Crystal	Space group	Case	Functional	Remark	Calculated smallest direct gap [eV]	experiment
SnPtSe4	P3m1, #156	-	r²SCAN+D3(BJ)	-	1.280	-
Ga4TeSeS2	P3m1, #156	-1% (0001) biaxial strain	PBE0	-	1.746	-
Ge2Bi4Se3Te5	R3m	-	HSEsol	doubtful: the step to a band edge, which was taken from another method's bands, may not hold here	0.220	-
elpasolite Cs2NaYCl6	-	-	DFT (PBEsol)	-	5.044	-
TiSiC2	P3m1	-	r2SCAN meta-GGA	-	1.676	-
ordered Si0.5Ge0.5	P3m1, #156	uniaxial strain ∥ [0001]: +2%, transverse dimensions constant	PW91	-	0.705	-
Sr3ZrSn2O9	Pmm2	-	HSE06@PBE	-	4.033	-
Cu2InAlO4	P2/m, #10	-	DFT (PBE)	-	1.052	-
ordered Cd0.5Zn0.5O	P3m1, #156	-	HSE03	-	1.221	-
zinc-blende TiC	F-43m, #216	-	HSE06 hybrid DFT	-	1.182	-
KLaHf2O6	Amm2, #38	-	HSE06 hybrid DFT	-	5.383	-
ScAlP2	P3m1	at 2 GPa	r2SCAN meta-GGA	-	2.123	-
Cs2HfI6	Fm-3m	+1% biaxial strain in the (110) plane	DFT (PBE)	-	2.257	-
4H-SiC	-	-0.75% (0001) biaxial strain	DFT (PBE)	-	3.314	unstrained SiC (3C, F-43m): smallest direct gap 6.0 eV (298 K)
ZnSiN2	P3m1, #156	uniaxial strain ∥ [0001]: +2%	DFT-LDA	-	1.033	-
Sn3Se5S	-	two-dimensional crystal, strained +2% along both in-plane axes	HSE06 hybrid DFT	doubtful: the step to a band edge, which was taken from another method's bands, may not hold here	1.935	-
ordered Hf0.5Zr0.5O2	C2/m, #12	-	HSE06@PBE	-	6.290	-
Ta2NbVO10	Pm	+0.75% uniaxial strain along [001]	HSEsol	-	3.102	-
Mo2SSe3	-	sheet, +1.5% biaxial strain in its plane	HSE06@PBE	-	2.006	-
LuInGa2O6	P-3m1, #164	-1% (0001) biaxial strain	DFT (PBEsol)	doubtful	2.249	-
CsCu2Cl3	Cmcm	on the lattice of CsCu2Br3	DFT (PBEsol)	-	1.822	CsCu2Cl3 (Cmcm): optical gap 4.33 eV (film, 90 K, optical absorption)
Hf3N2O3	Cmc21, #36	same cell size and shape as Ti3N2O3	AM05	-	3.177	-
BiSbSTe2	-	two-dimensional crystal	HSEsol	-	1.326	-
vacancy-ordered double perovskite Rb2TeCl6	-	-2.4% (001) biaxial strain	DFT (PBE)	-	2.804	-
ZrSi5N8	I-4	on the lattice of GeSi5N8	HSE06@PBE	-	5.015	-
HfSn2Se6	P-3m1, #164	-	rev-vdW-DF2	-	0.777	-
K2TaNbO6	R3m	-	PBE0	-	4.322	-
BaPbZr2O6	I4mm, #107	-	PBE+U	-	3.333	-
As2SiO5	Cmc21, #36	same cell size and shape as Sb2SiO5	PBE0@PBE	-	5.476	-
Ba2SnZrO6	P4/mmm, #123	-	revPBE	-	2.696	BaZr0.5Sn0.5O3 (alloy, Pm-3m): band gap 4.2 eV (UV-vis diffuse reflectance at room temperature)
ordered Sn0.25Ge0.75O2	P2, #3	uniaxial strain ∥ [001]: +2%	PBEsol+D3(BJ)	-	1.444	-
YNbO4	P21	-3% biaxial strain in the (001) plane	GW (G0W0 from PBE)	-	4.305	unstrained YNbO4 (monoclinic fergusonite, C2/c): band gap 4.56 eV (powder, 300 K, diffuse reflectance)